Computed values

MgCd₂HgTe₄ (space group P3m1, No. 156), P3m1 order with 10% unlike pairs
functional: DFT (r2SCAN)
heat of formation: -0.6 eV per atom

cubic zirconia (space group Fm3̄m, No. 225)
functional: DFT (r2SCAN)
V/N: 11 Å3/atom
measured: volume 11.34 Å³/atom (diffraction)

InHf₃Bi₅ (space group P6/mmm, No. 191)
functional: hybrid DFT (HSE06)
remark: doubtful
D(E) averaged from about 0.2 eV below to about 0.2 eV above EF: 0.428 states/eV per atom

CoCu₇ (space group Fm3̄m, No. 225)
functional: rVV10
remark: not the ground state
D(E) averaged from about 0.2 eV below to about 0.2 eV above EF: 0.567 states/eV per atom
spin polarization around the Fermi energy: -44.07 %
largest local spin magnetic moment μ_spin: 1.256 μB

Cs₂HAuBr₆ (space group I4/mmm, No. 139)
functional: hybrid DFT (HSE06)
CBM effective mass: 1.13 m₀

IrNi₆Ag (space group P4/mmm, No. 123)
functional: SevenNet-0 (machine-learned potential)
arithmetic mean of the Voigt and Reuss shear moduli: 60.91 GPa
Young's modulus (Voigt–Reuss–Hill average): 165.2 GPa
elastic stiffness coefficient c11: 244.4 GPa
elastic stiffness coefficient c12: 169.6 GPa
elastic stiffness coefficient c13: 170.3 GPa
elastic stiffness coefficient c33: 214.6 GPa

C₆H₂Cl₂O₄ (space group P2₁/c, No. 14), -1% biaxial strain in the (001) plane
functional: HSE06+D3
V/N: 13 Å3/atom
measured: unstrained C6H2Cl2O4 (P21/c): volume 12.31 Å³/atom (100 K, diffraction)

ZnScPdNi (space group F4̄3m, No. 216)
functional: DFT-PBEsol
ρ_calc: 7.933 g/cm³
average nearest-neighbor distance: 2.655 angstrom
unit cell dimension a: 6.133 angstrom
⟨d⟩ from the Zn site to its 8 NNs: 2.655 angstrom

Ti₄Se₃S (space group C2, No. 5), on the lattice of Zr4Se3S
functional: DFT (r2SCAN)
average nearest-neighbor distance: 2.684 angstrom
⟨d⟩ from the Ti site to its 6 NNs: 2.721 angstrom

SrLiZnAs₂ (space group I4̄m2, No. 119)
functional: DFT (LDA)
remark: doubtful: it includes the strain energy of another functional's geometry
heat of formation: -0.8 eV per atom

In₃AuAl₃Ge₂ (space group P6̄2m, No. 189)
functional: hybrid DFT (HSE06)
bulk modulus B0: 71 GPa

Cr7Si (space group Pm-3)
functional: DFT (r2SCAN)
D(E) averaged from about 0.2 eV below to about 0.2 eV above EF: 0.769 states/eV per atom

CoMnS₃ (space group P2₁/m, No. 11)
functional: DFT (r2SCAN)
D(E) averaged from about 0.2 eV below to about 0.2 eV above EF: 0.422 states/eV per atom
spin polarization around the Fermi energy: -35.43 %
largest local spin magnetic moment μ_spin: 2.744 μB

YFeCd₅ (space group P4/mmm, No. 123), -0.8% biaxial strain in the (110) plane
functional: HSE12
remark: not the ground state
calculated band gap Eg: 0.0 eV

Tl₂MnF₆ (space group P3̄m1, No. 164)
functional: DFT (LDA)
heat of formation: -2.5 eV per atom

CuHg₂GaS₄ (space group Aem2, No. 39)
functional: SevenNet-l3i5 (machine-learned potential)
bulk modulus B0: 60 GPa

CaPb₂O₅ (space group P1̄, No. 2)
functional: SevenNet-0 (machine-learned potential)
lowest optical phonon frequency at Γ (imaginary shown as negative): 64.23 1/cm

BAl3N2As2 (space group Cmm2)
functional: DFT (r2SCAN)
D(E) averaged from about 0.2 eV below to about 0.2 eV above EF: 0.206 states/eV per atom

Pt₃Pd₄Sn (space group C2/m, No. 12)
functional: PET-OMat-S (machine-learned potential)
lowest optical phonon frequency at Γ (imaginary shown as negative): 62.95 1/cm

A15 V3Pd (space group Pm-3n), +1.2% shear strain between [110] and [001]
functional: MEAM (force field)
strain energy per atom: 0.414 meV/atom
shearing stress: 0.770 GPa

Ru₂Ge (space group P6̄2m, No. 189)
functional: DFT (LDA)
V/N: 14 Å3/atom

C₃H₅NS₂ (space group P1̄, No. 2), at 4.5 GPa
functional: rVV10
V/N: 9 Å3/atom
measured: C3H5NS2 (P-1) at ambient pressure: volume 11.34 Å³/atom (120 K, diffraction)

In₂AlP₃ (space group C2/m, No. 12), +1.5% biaxial strain in the (001) plane
functional: DFT (r2SCAN)
reflectance R at λ = 589 nm: 50.74 %
n at 589 nm: 4.001
extinction coefficient at 589 nm: 2.735
n at 193 nm: 1.092
extinction coefficient at 193 nm: 2.450

CsO₃Cl (space group R3m, No. 160)
functional: MACE-MPA-0 (machine-learned potential)
heat of formation: -0.9 eV per atom
measured: formation enthalpy -98.4 kcal/mol (298 K)

Sr₂ZrTaO₆ (space group Fm3̄m, No. 225), on the lattice of Ba2ZrTaO6
functional: SevenNet-l3i5 (machine-learned potential)
arithmetic mean of the Voigt and Reuss shear moduli: 51.65 GPa
Young's modulus (Voigt–Reuss–Hill average): 138.0 GPa
elastic stiffness coefficient c11: 259.8 GPa
elastic stiffness coefficient c12: 80.75 GPa
elastic stiffness coefficient c44: 35.13 GPa
VRH Poisson's ratio: 0.336

Fe2Au5Si (space group Pbam), on the lattice of Fe2Rh5Si
functional: DFT (r2SCAN)
longitudinal sound velocity vl (polycrystalline): 5.019 km/s
polycrystalline transverse sound velocity: 1.899 km/s
ΘD (elastic): 270.7 K

PbGe₂Si₅ (space group Pmm2, No. 25), at 2 GPa
functional: TASK
median optical excitation energy: 4.263 eV

BaCa₂Pb (space group Cmcm, No. 63)
functional: AM05
D(E) averaged from about 0.2 eV below to about 0.2 eV above EF: 0.548 states/eV per atom
arithmetic mean of the Voigt and Reuss shear moduli: 12.93 GPa
Young's modulus (Voigt–Reuss–Hill average): 32.72 GPa
VRH Poisson's ratio: 0.265
longitudinal sound velocity vl (polycrystalline): 3.003 km/s
polycrystalline transverse sound velocity: 1.699 km/s

Ti₄CrN₄ (space group I4/m, No. 87)
functional: hybrid DFT (HSE06)
remark: doubtful
V/N: 10 Å3/atom

AgLuS2 (space group R-3m)
functional: hybrid DFT (HSE06)
calculated band gap Eg: 3.1 eV

Y8Ni (space group P-62m)
functional: hybrid DFT (HSE06)
remark: doubtful: it includes the strain energy of another functional's geometry
heat of formation: -0.1 eV per atom

Be₃Zn₃SeTe₅ (space group P3m1, No. 156)
functional: DFT-PBEsol
V/N: 24 Å3/atom